DFT results

When MoReVNbB₄ [Amm2, #38] (-0.5% biaxial strain in the (100) plane) is calculated with GGA-PBEsol, the volume is 9.9 Å³ per atom.
When YBa₅O₆ [C2/m, #12] is calculated with MACE-MPA-0 (machine-learned potential), the volume is 20.8 Å³ per atom.
When LiBGeS₄ [C2, #5] is calculated with PET-OMat-S+D3(BJ) (machine-learned potential), the volume is 19.9 Å³ per atom.
When AsCl₃ (arsenous chloride) [R-3, #148] (at 1.5 GPa) is calculated with vdW-DF, the volume is 28.6 Å³ per atom.
We ran GGA-PBEsol on LuScSe2 [P-3m1] and found that its volume is 20.6 Å³ per atom.
We ran GFN1-xTB (tight binding) on Mo₃Se₅Te [Cm, #8] (remark: doubtful: it relaxed to a cell whose proportions differ from the given one's by over 8%) and found that its volume is 20.1 Å³ per atom.
We ran r²SCAN+D3(BJ) on P3S3O2 [I4/mmm] and found that its volume is 14.2 Å³ per atom.
We ran r²SCAN on Ruddlesden-Popper Zr₃Ba₄S₁₀ [I4/mmm, #139] (+3% uniaxial strain along [110]) and found that its volume is 26.9 Å³ per atom.
When MgO (magnesia) [I4/m, #87] is calculated with PET-OMat-S (machine-learned potential), the volume is 14.5 Å³ per atom. Measurements on MgO (Fm-3m) find a volume of 9.34 Å³/atom (diffraction).
We ran rev-vdW-DF2 on NbW₆Ta [P4/mmm, #123] and found that its volume is 16.3 Å³ per atom.
When Au₄SrSb₄ [I4/m, #87] is calculated with GGA-PBEsol, the volume is 27.0 Å³ per atom.
We ran PET-MAD-S 1.6 (machine-learned potential) on AgRaSF [P4/nmm, #129] (-1.5% uniaxial strain along [001]) and found that its volume is 23.0 Å³ per atom.